First-principles data

rhombohedral LaY (R3m, No. 160) | DFT (LDA) | computed VBM–CBM gap 0.0 eV; vs observed: LaY (phase not stated): band gap = 0 eV (a metal, no gap)
PbSnTi2O6 (P4/mmm) | DFT (LDA) | heat of formation -2.7 eV atom⁻¹
trigonal MnCdPI (P3m1, No. 156) | PET-OMat-S (machine-learned potential) | lowest optical phonon frequency at Γ (imaginary shown as negative) 30.36 cm^-1
tetragonal Fe₃Pt₂Ni₃ (P4̄m2, No. 115) | DFT (r2SCAN) | total magnetic moment per atom 1.6 μB/atom
ScInGa2O6 (P-3m1), -2% biaxial strain in the (0001) plane | PET-MAD-S 1.6 (machine-learned potential) | strain energy per atom 9.727 meV atom⁻¹ | mean in-plane stress σ_∥ (positive = tensile) -7.194 GPa
tetragonal Zn₂SiO₄ (I4̄2d, No. 122) | HSE06@PBE | computed VBM–CBM gap 4.5 eV; vs observed: Zn2SiO4 (willemite, R-3): band gap = 5.4 eV
Cd4S2SeTe (Pm), at 2 GPa | HSE06@PBE | computed min. direct gap 1.121 eV
zinc-blende HgSe (F-43m), -2.4% biaxial strain in the (111) plane | DFT (r2SCAN) (remark: without LO-TO splitting) | ω_max(Γ) 127 cm^-1; vs observed: unstrained HgSe (F-43m): highest zone-centre phonon = 133 cm⁻¹ (90 K, Raman scattering)